SevenNet-0 (machine-learned potential) run on SnRuSr2O6 (space group I4/m), -0.8% uniaxial strain along [001] finished: mean atomic volume = 13.2 Å3/atom
SevenNet-l3i5 (machine-learned potential) run on Zn2Mg5S7 (space group Immm) finished: mean atomic volume = 17.6 Å3/atom
PBE run on ordered Hf0.5Ti0.5S2 (space group P-4m2), at 4 GPa finished: mean atomic volume = 18.7 Å3/atom
PBE run on TiZrCaSrO6 (space group P4/n) finished: mean atomic volume = 12.8 Å3/atom
PBE run on magnesium selenate (space group Cmcm) finished: mean atomic volume = 12.7 Å3/atom
MACE-MPA-0 (machine-learned potential) run on AuAg3Mg4 (space group Im-3m) finished: mean atomic volume = 18.3 Å3/atom
PBEsol run on TaZrSi2 (space group Immm) finished: mean atomic volume = 16.4 Å3/atom
PET-OMAD-S (machine-learned potential) run on LaSbIn2O6 (space group P-3m1), at 3 GPa finished: mean atomic volume = 14.9 Å3/atom
LDA run on Rb4NCl (space group C2/m), -1.2% biaxial strain in the (001) plane finished: mean atomic volume = 39.1 Å3/atom
SevenNet-l3i5 (machine-learned potential) run on Zr2GeSiO8 (space group Pmmm) finished: mean atomic volume = 11.1 Å3/atom
PBEsol run on lanthanum oxyselenide (space group P-3m1), +1% uniaxial strain along [0001] finished: mean atomic volume = 20.3 Å3/atom; vs experiment: unstrained La2O2Se (P-3m1): volume 20.44 Å³/atom (diffraction)
PET-MAD-S 1.6+D3(BJ) (machine-learned potential) run on AlGa2In3N6 (space group P3m1), +1% uniaxial strain along [0001] finished: mean atomic volume = 13.2 Å3/atom
PBEsol run on Mg3PSb (space group P3m1) finished: mean atomic volume = 22.5 Å3/atom
PBEsol run on Hf2N2S (space group P-3m1) finished: mean atomic volume = 13.9 Å3/atom
PBE run on Ir2Mn15Ho2 (space group R-3m) finished: mean atomic volume = 13.6 Å3/atom
rVV10 run on Ge2SeCTe5 (space group P3m1) finished: mean atomic volume = 27.0 Å3/atom
PBEsol run on alpha-iron, -1.2% uniaxial strain along [001] finished: mean atomic volume = 10.8 Å3/atom; vs experiment: unstrained Fe (Im-3m): volume 11.78 Å³/atom (298 K, diffraction)
MACE-MPA-0+D3(BJ) (machine-learned potential) run on ordered Zr0.75Hf0.25O2 (space group Amm2), +0.75% biaxial strain in the (001) plane finished: mean atomic volume = 11.6 Å3/atom
LDA run on NiPd4Pt3Si8 (space group Pm), at 9 GPa finished: mean atomic volume = 13.6 Å3/atom
AM05 run on Fe3Au (space group Pm-3m) finished: mean atomic volume = 12.8 Å3/atom
LDA run on CdHgSSe (space group R3m) finished: mean atomic volume = 26.1 Å3/atom
GFN1-xTB (tight binding) run on GeSi5 (space group Imm2), at 4 GPa finished: mean atomic volume = 21.4 Å3/atom
PBEsol run on Sc3AlN4 (space group P-6m2) finished: mean atomic volume = 12.4 Å3/atom
r2SCAN run on stannite CCdTS, +1.2% biaxial strain in the (001) plane finished: mean atomic volume = 21.4 Å3/atom
PBEsol+D3(BJ) run on Cd2AsCl (space group P3m1), -3.6% biaxial strain in the (0001) plane finished: mean atomic volume = 26.6 Å3/atom
PBE+D3(BJ) run on Bi3Te2Se (space group P3m1), -1.6% biaxial strain in the (0001) plane finished: mean atomic volume = 31.6 Å3/atom
PBE run on hcp magnesium metal (space group P63/mmc) finished: mean atomic volume = 22.9 Å3/atom; vs experiment: volume 23.24 Å³/atom (diffraction)
PET-OMat-S (machine-learned potential) run on Sn4Pd (space group Ccce), -0.75% biaxial strain in the (100) plane finished: mean atomic volume = 24.7 Å3/atom; vs experiment: unstrained Sn4Pd (Ccce): volume 23.55 Å³/atom (diffraction)
LDA run on niobium disulphide (space group P-3m1) finished: mean atomic volume = 17.7 Å3/atom
GFN1-xTB (tight binding) run on ordered Sn0.125Ge0.625Si0.25 (space group R3m), at 1.5 GPa finished: mean atomic volume = 24.1 Å3/atom
PBEsol run on niobium metal (space group Im-3m) finished: mean atomic volume = 17.5 Å3/atom; vs experiment: volume 18.07 Å³/atom (diffraction)
PBE+D3(BJ) run on 1T-hafnium diselenide (space group P-3m1), -0.75% biaxial strain in the (0001) plane finished: mean atomic volume = 23.9 Å3/atom